First-principles data

## CaTaN2 [R-3m]
r²SCAN+SOC results
ΔHf: -1.43 eV per atom
experimental value: formation enthalpy -643.7 kJ/mol (powder, high-temperature oxide melt drop solution calorimetry)

## rhombohedral In5N2As2Sb [R3m, No. 160]
vdW-DF2 results
remark: doubtful: it includes the strain energy of another functional's geometry
ΔHf: 0.25 eV per atom

## tetragonal Sc5MnCu4 [P4/mmm, No. 123]
PBEsol results
ΔHf: -0.19 eV per atom

## hexagonal Cs3As [P63cm, No. 185]
MACE-MPA-0 (machine-learned potential) results
ΔHf: -0.25 eV per atom

## monoclinic CsRbSn2Bi2 [Cm, No. 8]
PET-OMat-S+D3(BJ) (machine-learned potential) results
ΔHf: -0.27 eV per atom

## K2Y2Si2SeS7 [P1]
r2SCAN results
ΔHf: -1.63 eV per atom

## orthorhombic Pb4Si4Ge3C5 [Imm2, No. 44]
HSE06 results
remark: doubtful: it includes the strain energy of another functional's geometry
ΔHf: 0.65 eV per atom

## rhombohedral Cs4BeAs2 [R-3m, No. 166]
PBEsol results
ΔHf: -0.40 eV per atom